DFT results

Within SevenNet-l3i5 (machine-learned potential), Cr3GaO (Pm-3m, No. 221) (at 5 GPa) is found to have an average volume per atom of 9.9 Å³ per atom.
Na6S5O (P31m, No. 157) (-0.5% biaxial strain in the (0001) plane) was studied in CHGNet 0.3.0 (machine-learned potential) (remark: doubtful: it relaxed to a cell whose proportions differ from the given one's by over 8%), where its average volume per atom equals 21.4 Å³ per atom.
Within DFT (PBEsol), TiTa (P-6m2, No. 187) is found to have an average volume per atom of 17.4 Å³ per atom.
Within SevenNet-0 (machine-learned potential), Mg3O2Se (P-3m1, No. 164) is found to have an average volume per atom of 13.0 Å³ per atom.
Na2InGa (F-43m) was studied in DFT (r2SCAN), where its average volume per atom equals 22.0 Å³ per atom.
Within DFT (PBEsol), ordered Mg0.5Zn0.5O (P-4m2, No. 115) (-1.2% biaxial strain in the (001) plane) is found to have an average volume per atom of 11.8 Å³ per atom.
ordered Hf0.25Zr0.75S2 (C222, No. 21) was studied in DFT (PBE), where its average volume per atom equals 24.1 Å³ per atom.
TiSiO4 (C2) (+3% uniaxial strain along [001]) was studied in revPBE, where its average volume per atom equals 19.0 Å³ per atom.
LaAl2Ge2 (P-3m1) was studied in revTPSS, where its average volume per atom equals 22.2 Å³ per atom. Measurements on it find a volume of 22.43 Å³/atom (diffraction).
Within DFT (LDA), NiAl4 (C2/m, No. 12) is found to have an average volume per atom of 14.3 Å³ per atom.
Within DFT (PBE), SrBaHf2O6 (P4/mmm, No. 123) is found to have an average volume per atom of 14.5 Å³ per atom.
ZrO2 (Pca2_1, No. 29) (+1.6% uniaxial strain along [001]) was studied in rigid-ion Morse (force field), where its average volume per atom equals 11.5 Å³ per atom. Measurements on unstrained ZrO2 (Pca21) find a volume of 11.28 Å³/atom (diffraction).
Within PBE+D3(BJ), CdSnAs2 (R-3m, No. 166) is found to have an average volume per atom of 22.8 Å³ per atom.
WSi (P-6m2, No. 187) was studied in AM05, where its average volume per atom equals 14.6 Å³ per atom.
Within PBE+D3(BJ), ordered InP0.5As0.5 (P3m1, No. 156) is found to have an average volume per atom of 26.9 Å³ per atom.
BiI3 (P-3, No. 147) (+2.4% biaxial strain in the (0001) plane) was studied in PET-OMAD-S+D3(BJ) (machine-learned potential), where its average volume per atom equals 42.0 Å³ per atom. In the lab, unstrained BiI3 (P-3) shows a volume of 41.94 Å³/atom (diffraction).
Within SevenNet-l3i5 (machine-learned potential), ErNbO4 (I-4m2, No. 119) (+1% biaxial strain in the (001) plane) is found to have an average volume per atom of 15.1 Å³ per atom.
Ba2ZrTiO6 (P4/mmm) (+1% uniaxial strain along [001]) was studied in DFT (r2SCAN), where its average volume per atom equals 13.9 Å³ per atom.
Within PET-OMAD-S (machine-learned potential), ordered NbAs0.25P0.75 (C2, No. 5) (+1% uniaxial strain along [010]) is found to have an average volume per atom of 16.1 Å³ per atom.
Within SCAN, L12 YAl3 (Pm-3m) is found to have an average volume per atom of 19.1 Å³ per atom.
beta-LiAl (Fd-3m, No. 227) was studied in DFT (r2SCAN), where its average volume per atom equals 16.1 Å³ per atom.
Within AM05, SrGaNO2 (P4/mmm, No. 123) is found to have an average volume per atom of 12.4 Å³ per atom.
V2SSe2 (P-3m1, No. 164) (at 2 GPa) was studied in PBE+D3(BJ), where its average volume per atom equals 20.4 Å³ per atom.
ordered Zn0.75Cd0.25Te (P-43m, No. 215) was studied in DFT (PBEsol), where its average volume per atom equals 29.2 Å³ per atom.
B2 NiMn (Pm-3m) was studied in WC, where its average volume per atom equals 11.9 Å³ per atom. When it is measured, the volume is 13.23 Å³/atom (diffraction).
Within DFT (PBEsol), Pd8Ge3Si5 (Cm) is found to have an average volume per atom of 15.0 Å³ per atom.
Within DFT (LDA), CeO2 (I41/amd) is found to have an average volume per atom of 17.3 Å³ per atom. When CeO2 (Fm-3m) is measured, the volume is 13.19 Å³/atom (295 K, diffraction).
Within PBE+D3(BJ), LiInO2 (R-3m, No. 166) (-0.75% uniaxial strain along [0001]) is found to have an average volume per atom of 11.0 Å³ per atom.
Within DFT (LDA), Ni3ZnN (Pm-3m, No. 221) is found to have an average volume per atom of 9.9 Å³ per atom.
FeCoB2 (Pmn21) (-1.5% biaxial strain in the (010) plane) was studied in SevenNet-0 (machine-learned potential), where its average volume per atom equals 7.8 Å³ per atom.
Within DFT (PBEsol), In2Ga3AlP6 (Cm) (+1.5% uniaxial strain along [010]) is found to have an average volume per atom of 22.0 Å³ per atom.
ordered GaP0.25As0.75 (P3m1, No. 156) was studied in PW91, where its average volume per atom equals 23.2 Å³ per atom.